DFT results

formula  symmetry  case  lab value  method  remark  result
InBP2  No. 160  -  -  PET-MAD-S 1.6 (machine-learned potential)  -  stiffness matrix element C44 49.10 GPa; polycrystalline Poisson's ratio ν (Hill average) 0.264; Vickers hardness (empirical model) 7.473 GPa; vL (polycrystal) 5.997 km/s; transverse wave speed cT in a polycrystalline solid 3.397 km/s; elastic Debye temperature θD 427.9 K
MgAl2CGe  No. 156  -  -  PET-OMAD-S (machine-learned potential)  -  stiffness matrix element C44 55.95 GPa
Zn2ZrTiO6  No. 146  -  -  rigid-ion Morse (force field)  -  stiffness matrix element C44 40.89 GPa; polycrystalline Poisson's ratio ν (Hill average) 0.325; vL (polycrystal) 6.511 km/s; transverse wave speed cT in a polycrystalline solid 3.314 km/s; elastic Debye temperature θD 496.9 K
hexagonal molybdenum disilicide  -  -  -  GGA-PBEsol  -  stiffness matrix element C44 149.4 GPa
CsCl-type AgZn  -  -  C44 54.8 GPa (ultrasonic pulse-echo data of Matsuo 1980)  optB88-vdW  -  stiffness matrix element C44 48.74 GPa; polycrystalline Poisson's ratio ν (Hill average) 0.398
V6BiSb  No. 187  -  -  PET-OMat-S (machine-learned potential)  -  stiffness matrix element C44 8.46 GPa
Ru2PtCuAl2  No. 99  -  -  SevenNet-0 (machine-learned potential)  not the ground state  stiffness matrix element C44 63.15 GPa; polycrystalline Poisson's ratio ν (Hill average) 0.421; vL (polycrystal) 5.162 km/s; transverse wave speed cT in a polycrystalline solid 1.901 km/s; elastic Debye temperature θD 269.3 K
ordered AlAs0.5Sb0.5  No. 115  -  -  PET-MAD-S 1.6 (machine-learned potential)  -  stiffness matrix element C44 43.89 GPa
NbMoCN  No. 156  -  -  PET-MAD-S 1.6 (machine-learned potential)  -  stiffness matrix element C44 143.1 GPa; polycrystalline Poisson's ratio ν (Hill average) 0.261; vL (polycrystal) 7.437 km/s; transverse wave speed cT in a polycrystalline solid 4.229 km/s; elastic Debye temperature θD 639.4 K
ZrCo6Si6  P6/mmm  -  -  MACE-MPA-0 (machine-learned potential)  -  stiffness matrix element C44 90.63 GPa; polycrystalline Poisson's ratio ν (Hill average) 0.277; vL (polycrystal) 7.273 km/s; transverse wave speed cT in a polycrystalline solid 4.038 km/s; elastic Debye temperature θD 584.0 K
LaBi  Fm-3m  -  -  GGA-PBE  -  stiffness matrix element C44 17.03 GPa
VSi4C5  R3m  -  -  PET-OMat-S (machine-learned potential)  -  stiffness matrix element C44 85.87 GPa; polycrystalline Poisson's ratio ν (Hill average) 0.241; vL (polycrystal) 10.37 km/s; transverse wave speed cT in a polycrystalline solid 6.058 km/s; elastic Debye temperature θD 907.1 K
CdI2-type cobalt bromide  -  -  ordered moment 2.8 μB (hexagonal, for Co, neutron diffraction)  rev-vdW-DF2  -  stiffness matrix element C44 6.80 GPa; maximum spin magnetic moment on a single atom 2.409 μ_B; polycrystalline Poisson's ratio ν (Hill average) 0.302
Cd3STe2  No. 156  -  -  GGA-PBEsol  -  stiffness matrix element C44 12.37 GPa; polycrystalline Poisson's ratio ν (Hill average) 0.355; vL (polycrystal) 3.416 km/s; transverse wave speed cT in a polycrystalline solid 1.618 km/s; elastic Debye temperature θD 172.7 K
CsCaClI2  No. 123  -  -  MACE-MPA-0 (machine-learned potential)  -  stiffness matrix element C44 7.07 GPa
IrRhCu6  P-6m2  -  -  PET-OMAD-S (machine-learned potential)  -  stiffness matrix element C44 40.66 GPa; polycrystalline Poisson's ratio ν (Hill average) 0.387; vL (polycrystal) 4.660 km/s; transverse wave speed cT in a polycrystalline solid 2.001 km/s; elastic Debye temperature θD 293.8 K
NiAsO3  No. 161  -  -  SevenNet-l3i5 (machine-learned potential)  not the ground state  stiffness matrix element C44 30.33 GPa; highest Γ-point phonon frequency of the simulation cell 613.3 1/cm; polycrystalline Poisson's ratio ν (Hill average) 0.379; vL (polycrystal) 6.244 km/s; transverse wave speed cT in a polycrystalline solid 2.758 km/s; elastic Debye temperature θD 415.1 K
CuBiNF  No. 156  -  -  WC  -  stiffness matrix element C44 -44.93 GPa
tungsten disilicide  No. 181  in the unit cell of TaSi2  -  PET-OMat-S (machine-learned potential)  -  stiffness matrix element C44 110.6 GPa
ordered In0.5Ga0.5Sb  No. 166  -  -  PET-OMAD-S (machine-learned potential)  -  stiffness matrix element C44 32.75 GPa; polycrystalline Poisson's ratio ν (Hill average) 0.364; vL (polycrystal) 3.294 km/s; transverse wave speed cT in a polycrystalline solid 1.523 km/s; elastic Debye temperature θD 174.2 K
CdSnSeTe  P3m1  -  -  PET-OMAD-S (machine-learned potential)  -  stiffness matrix element C44 12.22 GPa; polycrystalline Poisson's ratio ν (Hill average) 0.402
Ga3As2Sb  No. 156  in the unit cell of In3As2Sb  -  PET-OMat-S (machine-learned potential)  -  stiffness matrix element C44 22.53 GPa
β-silicon nitride  No. 176  relaxed from P63  C44 106 GPa (β, ceramic, single-crystal constants from X-ray elastic constants via Kröner model, pressureless sintered, X-ray diffraction sin²ψ)  MACE-MPA-0 (machine-learned potential)  -  stiffness matrix element C44 110.6 GPa; energy relative to the P63/m phase 0.00 meV atom⁻¹
NiCu2Al2  No. 160  -  -  SevenNet-l3i5 (machine-learned potential)  -  stiffness matrix element C44 42.46 GPa; polycrystalline Poisson's ratio ν (Hill average) 0.360; vL (polycrystal) 5.842 km/s; transverse wave speed cT in a polycrystalline solid 2.730 km/s; elastic Debye temperature θD 391.4 K
MnCoNi6  P4/mmm  -  -  PET-OMat-S (machine-learned potential)  -  stiffness matrix element C44 129.7 GPa; polycrystalline Poisson's ratio ν (Hill average) 0.285; vL (polycrystal) 5.884 km/s; transverse wave speed cT in a polycrystalline solid 3.229 km/s; elastic Debye temperature θD 480.8 K
Ti3Nb2Al11  No. 99  -  -  PET-MAD-S 1.6 (machine-learned potential)  -  stiffness matrix element C44 86.06 GPa; polycrystalline Poisson's ratio ν (Hill average) 0.239; vL (polycrystal) 6.976 km/s; transverse wave speed cT in a polycrystalline solid 4.083 km/s; elastic Debye temperature θD 536.6 K
CaPb2PSb  No. 156  -  -  GGA-PBEsol  -  stiffness matrix element C44 12.58 GPa
CoNi2Al6  No. 139  -  -  SevenNet-0 (machine-learned potential)  -  stiffness matrix element C44 38.48 GPa
gold  -  -  C44 40 GPa (single crystal)  LAK  -  stiffness matrix element C44 15.54 GPa
Cs2Cd2I3Br3  No. 166  -  -  GGA-PBEsol  -  stiffness matrix element C44 13.46 GPa; polycrystalline Poisson's ratio ν (Hill average) 0.303; vL (polycrystal) 2.876 km/s; transverse wave speed cT in a polycrystalline solid 1.530 km/s; elastic Debye temperature θD 152.7 K
CoNiSn4  No. 166  -  -  PET-OMat-S (machine-learned potential)  -  stiffness matrix element C44 38.86 GPa; polycrystalline Poisson's ratio ν (Hill average) 0.331; vL (polycrystal) 3.942 km/s; transverse wave speed cT in a polycrystalline solid 1.981 km/s; elastic Debye temperature θD 243.1 K
ordered SnS0.5Se0.5  No. 166  in the unit cell of Pb2SSe  -  GGA-PBEsol  -  stiffness matrix element C44 37.83 GPa; polycrystalline Poisson's ratio ν (Hill average) 0.223; vL (polycrystal) 3.823 km/s; transverse wave speed cT in a polycrystalline solid 2.283 km/s; elastic Debye temperature θD 250.7 K